First-principles data

When Ge4H7P3 [R3, rhombohedral] (start: HSE06) is calculated with GW (G0W0@HSE06), the calculated band-gap energy is 4.84 eV.
We ran DFT-r2SCAN on Al5CeLu2Sc2 [R-3m, rhombohedral] and found that its largest site-resolved magnetic moment is 0.83 μB, its saturation magnetisation μ_0M_s is 0.00 T, its absolute spin polarisation at the Fermi level is 0.0 % and its energy gain of the FM state over the most stable alternative spin configuration is -5 meV per magnetic atom.
When LaNi2Ge2 [P4/nmm] is calculated with DFT-r2SCAN, the volume is 17.1 A^3/atom.
When CsF5Pd2 [Imma, orthorhombic] is calculated with DFT-PBE, the calculated band-gap energy is 0.49 eV.
When BaCe3Cl4O4 [P4mm, tetragonal] is calculated with r2SCAN+D3, the total magnetic moment per atom is 0.17 Bohr magnetons per atom.
When BeCl4Zn [I-4, tetragonal] is calculated with DFT-PBE, the formation energy per atom is -1.32 eV/atom.
We ran DFT-r2SCAN on Zr2Co [I4/mcm] (no spin) and found that its formation energy per atom is -0.16 eV/atom. Measurements on Zr2Co (I4/mcm) find a formation enthalpy of -79.19 kJ/mol (298 K, direct synthesis calorimetry).
When GeO6Te2 [P-3, trigonal] is calculated with DFT-PBE, the volume is 18.8 A^3/atom. In experiments on GeO6Te2 (P21/c), the volume is 14.81 Å³/atom (293 K, diffraction).